## SrO2 (I4/mmm)
r2SCAN meta-GGA results
ΔE_f: -2.1 eV atom⁻¹
experiment: formation enthalpy = -640 kJ/mol (298 K)

## CsAg3Te2 (C2/m)
r²SCAN+rVV10 results
ΔE_f: -0.5 eV atom⁻¹

## CaAl4 (I4/mmm)
r2SCAN meta-GGA results
ΔE_f: -0.2 eV atom⁻¹

## Ti2Nb3Ge3 (No. 193), no spin
r2SCAN meta-GGA results
ΔE_f: -0.6 eV atom⁻¹

## B20 PtGa
r2SCAN meta-GGA results
ΔE_f: -0.7 eV atom⁻¹
experiment: formation enthalpy = -115 kJ/mol, or -0.594 eV per atom (give or take 0.024, by direct synthesis calorimetry)

## Lu2Ni2I (No. 194)
r2SCAN meta-GGA results
ΔE_f: -0.7 eV atom⁻¹

## Ca3PdSi (No. 12)
r2SCAN meta-GGA results
ΔE_f: -0.5 eV atom⁻¹

## Ce2N2Te (No. 12)
r²SCAN+rVV10 results
ΔE_f: -1.8 eV atom⁻¹